* double perovskite Cs2TlAgBr6: r²SCANh lattice constant a 11.133 Å; vs lab value: a = 11.08 Å
* C15 GdIr2: B3LYP lattice constant a 7.659 Å; vs lab value: a = 7.55 Å (diffraction)